| Compound | Symmetry | System | observed | Functional | Remark | Result |
|---|---|---|---|---|---|---|
| GeMgN2 | R3m | -0.75% biaxial strain parallel to (0001) | GeMgN2 (Pna21): band gap = 4.28 eV (film, optical transmittance) | HSE06@PBE | - | calculated direct band gap 1.567 eV |
| Mg3ZnSn2O8 (magnesium zinc tin oxide) | R-3m | +0.8% uniaxial strain parallel to [0001] | - | PET-OMat-S (machine-learned potential) | - | volume per atom 11.8 Å³ per atom |
| HfSSe | P3m1 | +0.5% biaxial strain parallel to (0001) | - | rev-vdW-DF2 | - | calculated Eg 0.79 eV |
| cubic perovskite CaO3Ti | - | - | - | DFT-PBE | doubtful | hole effective mass mh* harmonically averaged over directions 1.151 m₀ |
| Ba3Ti2SnO9 (barium titanium tin oxide) | P4/mmm | +2.4% biaxial strain parallel to (100) | - | DFT-r2SCAN | doubtful | hole effective mass mh* harmonically averaged over directions 1.295 m₀ |
| GeSeSnTe | R3m | - | - | MACE-MPA-0 (machine-learned potential) | - | volume per atom 28.6 Å³ per atom |
| FeCoB2 (iron cobalt boride) | Amm2 | - | - | DFT (LDA) | doubtful | volume per atom 7.4 Å³ per atom |
| As5GaIn5N | P3m1 | - | - | DFT-PBEsol | - | volume per atom 25.4 Å³ per atom |
| Ru4PdNi3Si4 | Pm | - | - | PET-OMat-S (machine-learned potential) | without LO-TO splitting | highest Γ-point phonon frequency 405 cm⁻¹ |
| Cd2Hg2S3Se | P3m1 | -1% biaxial strain parallel to (10-10) | - | Stillinger-Weber (force field) | without LO-TO splitting | highest Γ-point phonon frequency 372 cm⁻¹ |
| zinc-blende CdS | F-43m | -2% biaxial strain parallel to (001) | unstrained CdS (sphalerite, F-43m): band gap = 2.4 eV | DFT-HSE06 | - | calculated Eg 2.18 eV |
| melilite-type Ba2CdGe2O7 | - | lattice fixed to that of Ba2ZnGe2O7 | - | DFT (LDA) | - | hole effective mass mh* harmonically averaged over directions 1.537 m₀ |
| matlockite ClFPb | - | ε_biax = +3% in the (001) plane, all other strains zero | - | DFT-PBE | - | mean distance to the closest neighbouring atom 2.801 Å; minimum first-shell distance around F 2.600 Å; distance from F to its farthest first-shell neighbor 2.600 Å |
| Ca2CdGe | Fmmm | - | - | DFT-PBE | - | cell parameter a 7.933 Å; b-axis length 10.15 Å; c-axis lattice parameter 10.19 Å; crystallographic density Dx 4.294 g/cm³; mean distance to the closest neighbouring atom 3.180 Å |
| PtNi3Si4 (platinum nickel silicide) | R3 | - | - | DFT-PBE | - | N(E) within ~0.2 eV of EF 0.396 states/eV per atom |
| HfVNb2N4 | Pmm2 | on the lattice of HfTiNb2N4 | - | optB88-vdW | - | N(E) within ~0.2 eV of EF 0.440 states/eV per atom |
| C2HfSi | P3m1 | P3m1 ordered phase, 38% dissimilar pairs | - | MACE-MPA-0 (machine-learned potential) | - | volume per atom 13.3 Å³ per atom |
| WMoSe4 | P-6m2 | -1% biaxial strain in the (0001) plane | - | PBE+D3(BJ) | - | cell parameter a 3.247 Å; c-axis lattice parameter 12.81 Å; crystallographic density Dx 8.458 g/cm³; mean distance to the closest neighbouring atom 2.526 Å; minimum first-shell distance around Mo 2.522 Å; distance from Mo to its farthest first-shell neighbor 2.522 Å |
| Ca3P2 (calcium phosphide) | P-3m1 | +2% uniaxial strain parallel to [11-20] | - | DFT-PBEsol | without LO-TO splitting | highest Γ-point phonon frequency 270 cm⁻¹ |
| YScN2 (yttrium scandium nitride) | C2/m | - | - | DFT-PBEsol | - | formation energy -1.93 eV/atom |
| CoN | F-43m | - | - | PET-OMat-S (machine-learned potential) | - | volume per atom 9.6 Å³ per atom |
| rutile-type F2Ni | - | - | shear modulus = 45.9 GPa, ordered moment = 2 μB (tetragonal, for Ni, 23 K), Poisson's ratio = 0.331 (rutile, 300 K, Hill average from single-crystal elastic constants, ultrasonic pulse) | DFT-r2SCAN | - | hole effective mass mh* harmonically averaged over directions 6.107 m₀; polycrystalline shear modulus in the Voigt-Reuss-Hill approximation 42.68 GPa; Hill Young's modulus EH 115.4 GPa; largest atomic spin magnetic moment 1.739 μB; ν (Hill average) 0.352 |
| CGe2Si | P-4m2 | +2% biaxial strain parallel to (100) | - | optB86b-vdW | - | N(E) within ~0.2 eV of EF 0.087 states/eV per atom; energy relative to the unstrained structure 9.155 meV atom⁻¹; half-trace of the in-plane stress tensor (compression negative) 4.341 GPa |
| MoSn3S8 (molybdenum tin sulfide) | R-3m | - | - | AM05 | - | N(E) within ~0.4 eV of EF 0.461 states/eV per atom |